Calculated properties

DFT (PBE) predicts that TaScPb2S6 (#12) (-0.5% uniaxial strain along [100]) (remark: doubtful) has a mean electron mass of 0.45 electron masses.
DFT (PBEsol) predicts that Ti2NiCoO6 (#146) (+2.4% uniaxial strain along [0001]) (remark: not the ground state) has a volume of 10.0 Å³ per atom.
DFT (PBEsol) predicts that Ag2GaAlO4 (C2/m) has a lowest optical phonon at the zone centre (negative if imaginary) of -54.46 cm⁻¹.
DFT (PBE) gives Sn2CSiO8 (#5) (+3% biaxial strain in the (100) plane) a longest distance from Sn to its first shell of neighbours of 2.017 Å and a strain normal to the (100) plane of -2.448 %.
In the lab, unstrained Ru2Si3 (tetragonal, P-4c2) shows a band gap of 0.44 eV (high-temperature phase, above 1200 K, high-temperature resistivity). HSE06@PBE predicts that tetragonal ruthenium sesquisilicide (#116) (-4.5% uniaxial strain along [001]) has a theoretical smallest direct gap of 0.607 eV.
r2SCAN meta-GGA predicts that TiCdO2Se (#123) (on the lattice of CdTiO2S) has a theoretical band gap of 0.00 eV.
When unstrained LaSn3 (Pm-3m) is measured, the Debye temperature is 205 K (calorimetric, experimental value quoted from Bucher et al.). PET-OMat-S (machine-learned potential) predicts that lanthanum tristannide (#221) (on the lattice of LaPb3) has a longitudinal speed of sound in a polycrystal of 3.053 km/s, a transverse speed of sound in a polycrystal of 1.739 km/s and an elastic Debye temperature of 183.4 K.
DFT-LDA gives VZrHfS6 (#156) (on the lattice of HfZrVSe6) a net moment of 0.11 μB per atom.
vdW-DF gives Cu2In (Amm2) a volume of 17.2 Å³ per atom.
GFN1-xTB (tight binding) predicts that an ultrathin sheet of MoSSe (-1.5% uniaxial strain in its plane, at right angles to a shortest lattice vector) has a hole mass (harmonic mean over directions) of 1.530 m_e, an energy relative to the unstrained cell of 1.761 meV/atom and a uniaxial stress, positive in tension of -1.206 N/m.
r2SCAN meta-GGA gives Al2LuLaO6 (#164) (at 6 GPa) a change in volume of -3.205 %.
DFT-LDA predicts that Ga2InPAs2 (#119) has an energy of formation of -0.29 eV per atom.